Simulation summary

Crystal, Space group, Method, Result, measured
IrSi3P3, R3m, HSE06, computed Eg^dir 1.97 eV, "IrSi3P3 (Cm): smallest direct gap 1.8 eV (powder, diffuse reflectance)"
Mg2TaN3, C2/m, r2SCAN, heat of formation -1.32 eV per atom, -
AuGaTe2, Ibam, r2SCAN+rVV10, heat of formation -0.26 eV per atom, -
Ga3CrTe5, P3m1, r2SCAN+rVV10, crystallographic density Dx 5.63 g/cc; E_hull (compound itself excluded from the hull) 11 meV per atom; atomization energy per atom 3.22 eV per atom, -